[SevenNet-l3i5 (machine-learned potential)] Pt2CoFe (I4/mmm): atomic volume = 13.7 Å^3/atom
[LDA] Hg2Cd2STe3 (Pmm2), tellurium-site arsenic (site 1 of 3), 1 in 12 (remark: doubtful: it includes the strain energy of another functional's geometry): substitution energy E_sub = 0.97 eV
[GGA-PBEsol] CuAuSi(110) surface (F-43m), 4.0 Å film (remark: doubtful): density of states within about 0.2 eV of the Fermi energy = 0.435 states/eV per atom
[GGA-PBEsol] SrHOI (P63mc), (11-20) surface, 4.2 Å film: calculated E_gap = 4.04 eV
[r2SCAN+D3(BJ)-ATM] Zn8Ag2Ir (Immm): calculated E_gap = 0.00 eV
[GGA-PBEsol] aluminium antimonide (AlSb) (Pa-3), aluminum-site mercury, 1 in 16: substitution energy E_sub = 0.40 eV
[PET-OMat-S (machine-learned potential)] tetrataenite (FeNi): atomic volume = 11.2 Å^3/atom [experiment: volume = 11.49 Å³/atom (diffraction)]
[r2SCAN+rVV10] NiNbBaAs2 (I-4m2), neutral nickel self-interstitial, 25-atom cell: density of states within about 0.4 eV of the Fermi energy = 0.462 states/eV per atom
[v2-sregTM] AuPt2La2 (P4/mbm): density of states within about 0.4 eV of the Fermi energy = 0.563 states/eV per atom
[LDA] Bi2PdLa, (101) slab, about 8 Å thick (on the ordered crystal's own axes): electron work function = 4.36 eV
[r2SCAN+rVV10] HfMn8Al3 (P3m1), Sn substituting for Al (next to 3 Al, 1 Hf and 12 Mn), 1 in 9 (remark: doubtful): density of states within about 0.4 eV of the Fermi energy = 0.764 states/eV per atom, spin polarization near the Fermi level = -35.81 %, net magnetic moment of the simulation cell (spin only) = 21.81 μB, maximum site-projected spin moment = 3.280 μB
[LDA] Zn3Se2Te(100) surface (I-4m2), 6.1 Å film: calculated lowest direct bandgap = 1.542 eV
[r²SCAN] Ag8Pt (I4/mmm), silver-site palladium (next to 10 Ag and 2 Pt), 1 in 24: cell parameter a = 8.619 Å, c lattice constant = 4.087 Å, mean dopant–neighbour distance over the 12 closest atoms = 2.864 Å, atomic volume change ΔΩ/Ω0 = -0.603 %
[vdW-DF3-opt2] thortveitite-type YPS, silicon-site lead, 1 in 6: calculated width of the largest electronic gap close to EF = 2.658 eV, calculated gap between the highest occupied and lowest unoccupied levels = 2.658 eV
[HSE] Cd2SeTe (Pm), neutral cadmium vacancy (site 4 of 6), 24-atom cell, from the pure elements (remark: doubtful: it includes the strain energy of another functional's geometry): defect formation enthalpy ΔHf = 3.89 eV
[AM05] In5N2PAs2 (Cm), arsenic-site tin, 1 in 6: density of states within about 0.4 eV of the Fermi energy = 0.104 states/eV per atom